compound & space group & theory & remark & energy of formation [eV per atom] & experiment \\
\hline
BaSrMg₄Sb₄ & C2/m & DFT-LDA & doubtful: it includes the strain energy of another functional's geometry & -0.80 & - \\
Y₂ScAlN₄ & R3̄m & PET-OMAD-S (machine-learned potential) & - & -1.67 & - \\
Mg₃S₂ & R32 & GGA-PBE & - & -0.64 & - \\
InGa3Sb4 & P-4m2 & PET-OMAD-S (machine-learned potential) & - & -0.10 & - \\
TiSiC₂ & P3m1 & MACE-MPA-0 (machine-learned potential) & - & -0.13 & - \\
laurite (RuS₂) & - & GGA-PBEsol & - & -0.71 & formation enthalpy -196.6 kJ/mol, or -0.67923 eV/atom (298 K) \\
RuIrPtCu & P3m1 & PET-MAD-S 1.6 (machine-learned potential) & - & 0.04 & - \\
HfZr₂CN₂ & P3m1 & PET-MAD-S 1.6 (machine-learned potential) & - & -1.72 & - \\
zinc-blende TaN & F4̄3m & MACE-MPA-0 (machine-learned potential) & - & -0.86 & TaN (hexagonal): formation enthalpy -251 kJ/mol (298 K) \\
InMgBi & P4/nmm & GGA-PBEsol & - & -0.12 & - \\
zinc-blende BP & - & GGA-PBE & - & -0.43 & formation enthalpy -115 kJ/mol (give or take 0.024, from β-rhombohedral boron and white phosphorus, at 298 K, by fluorine combustion calorimetry) \\
LiRuAl2 & Fm-3m & DFT-LDA & - & -0.51 & - \\